DFT results

compound & space group & functional & remark & result & observed \\
\hline
tetragonal AgCuZnSnTe$_{4}$ (110) & I$\bar{4}$ & r2SCAN+rVV10 & - & surface energy 0.49 J/m2 & - \\
CdZn4Se5 & I-4 & r2SCAN+rVV10 & - & density 5.43 g/cm³; energy above competing phases 5 meV/atom; cohesive energy 2.96 eV/atom & - \\
tetragonal Zn$_{8}$Be$_{8}$TiGe$_{15}$N$_{32}$ & P$\bar{4}$ & B3LYP & - & calculated band gap 4.20 eV & - \\
rhombohedral Eu$_{3}$Sc$_{4}$O$_{9}$ (01$\bar{1}$2) & R3 & r2SCAN & perhaps lowered by a distortion & surface energy 1.07 J/m2 & - \\
Sr5Cr2N6 & C2/c & r2SCAN & - & bulk modulus 86 GPa & - \\
akimotoite (MgSiO$_{3}$) & R$\bar{3}$ & HSE06+D3 & - & volume 8.5 Å³/atom & volume = 8.75 Å³/atom (diffraction) \\
orthorhombic MnGaAl$_{3}$ & Imma & r2SCAN & - & bulk modulus 84 GPa & - \\
La2SiO5 & P21/c & QSGW & - & least direct gap by QSGW 8.13 eV & - \\
orthorhombic V$_{2}$Mo$_{2}$O$_{11}$ & Pmmn & r2SCAN & - & formation energy -2.22 eV/atom & - \\
Be7H4Te5 & P1 & r2SCAN+rVV10 & - & volume 17.0 Å³/atom & - \\
CaTaN2 & R-3m & r2SCAN+rVV10 & - & volume 11.9 Å³/atom & - \\
cubic Ti$_{4}$C$_{3}$N & Pm$\bar{3}$m & r2SCAN & - & volume 9.9 Å³/atom & - \\